DFT results

Q: What does PBEsol give for NiCo7 in Pmm2 (-0.75% biaxial strain in the (001) plane)?
A: The DOS within ~0.2 eV of E_F is 0.803 states/eV per atom, the spin polarization near the Fermi level is -59.55 %, the highest spin moment of any atom is 1.579 μ_B, the E_strained − E_unstrained is 1.664 meV/atom and the avg. in-plane stress (+ = tension) is -3.438 GPa.

Task: estimate the PBEsol result for Sr2CsAsI2 in P-6m2.
Answer: orientationally averaged effective hole mass (harmonic average) 0.767 m0, VRH shear modulus G 12.82 GPa, Young's modulus (Voigt–Reuss–Hill average) 32.44 GPa, elastic modulus C11 37.23 GPa and elastic modulus C12 17.41 GPa

Q: What does LDA give for ScGe2SbTe5 in P3m1?
A: The CBM effective mass is 0.37 m0.

Task: estimate the MACE-MPA-0 (machine-learned potential) result for Hf3N4 in Fd-3m.
Answer: lowest optical phonon frequency at Γ (imaginary shown as negative) 40.90 cm-1

Task: estimate the PBE result for Fe4Co in Fmmm (+2% uniaxial strain along [010], other dimensions held).
Answer: total magnetic moment per atom 2.33 μ_B/atom

Task: estimate the r2SCAN result for AlBN2 in R3m (remark: without LO-TO splitting).
Answer: highest phonon wavenumber at q = 0 (without LO–TO splitting) 1025 cm-1

Task: estimate the PW91 result for NbW2TiSi4 in Pmm2 (+2.4% uniaxial strain along [100]).
Answer: DOS within ~0.2 eV of E_F 0.515 states/eV per atom

Task: estimate the PBEsol result for AlGaO3 in R3m.
Answer: computed band gap E_g 0.00 eV
In experiments on AlGaO3 (alloy, R-3c), the band gap is 6.45 eV (film, XPS energy-loss onset).

Task: estimate the PBE result for Mg14AlSb in P-6m2 (-3.6% biaxial strain in the (10-10) plane, other dimensions held).
Answer: mean nearest-neighbor separation 3.016 Å, shortest Mg–neighbor distance in the first coordination shell 2.992 Å and first-shell Mg bond distance (max.) 3.193 Å

Q: What does r2SCAN+rVV10 give for PdCo3GeSi3 in R3?
A: The DOS within ~0.2 eV of E_F is 0.411 states/eV per atom.

Task: estimate the LDA result for NaMgF3 in Cmcm (started as Cmcm) (remark: doubtful: it includes the strain energy of another functional's geometry).
Answer: ΔE_f -3.46 eV atom⁻¹
Experiment gives NaMgF3 (Pnma) a formation enthalpy of -1702 kJ/mol (powder, 298 K, precipitation calorimetry).

Task: estimate the PBE result for CrMoW2C4 in Pmm2 (-1.5% biaxial strain in the (001) plane).
Answer: computed band gap E_g 0.00 eV

Task: estimate the PBE+D3(BJ) result for ordered SnS0.75Se1.25 in Cm (Cm order with 54% unlike pairs).
Answer: ΔE_f -0.43 eV atom⁻¹

Q: What does PBE give for Zn3Cd4BeO8 in Pm?
A: The computed direct band gap is 0.190 eV.

Task: estimate the PBE+U result for Bi2MnO6 in P42/mnm.
Answer: ΔE_f -1.51 eV atom⁻¹

Task: estimate the SevenNet-0 (machine-learned potential) result for ordered Ga0.8Al0.2P in Cm (+1% biaxial strain in the (001) plane).
Answer: E_strained − E_unstrained 1.358 meV/atom and avg. in-plane stress (+ = tension) 1.065 GPa

Task: estimate the HSE06@PBE result for IrPS in Pmn21.
Answer: computed band gap E_g 1.98 eV

Q: What does PBE give for WMoCo6 in P-6m2?
A: The total magnetic moment per atom is 0.23 μ_B/atom.

Task: estimate the PBEsol result for NbBiLi2O6 in Amm2 (-3% uniaxial strain along [010]) (remark: doubtful: the gap is so narrow that the bands may be crossed or inverted).
Answer: computed band gap E_g 0.06 eV

Q: What does SevenNet-l3i5 (machine-learned potential) give for NbBiBa2O6 in Pmm2?
A: The ΔE_f is -2.35 eV atom⁻¹.

Q: What does LDA give for PbGeSSe in Pmn21?
A: The mean atomic volume is 23.1 A^3/atom.

Q: What does HSE06@PBE give for ZnWO4 in P2/c?
A: The computed direct band gap is 4.610 eV.

Task: estimate the SevenNet-0 (machine-learned potential) result for Sc2BN3 in P-3m1.
Answer: ΔE_f -0.82 eV atom⁻¹

Q: What does LDA give for InYSc2O6 in R3 (+0.5% biaxial strain in the (0001) plane)?
A: The mean atomic volume is 12.1 A^3/atom.